| Compound | Space group | Theory | Atomic volume [A^3/atom] | experiment |
|---|---|---|---|---|
| KBaVO4 | P-3m1 | r²SCAN | 18 | KBaVO4 (Pnma): volume 17.08 Å³/atom (diffraction) |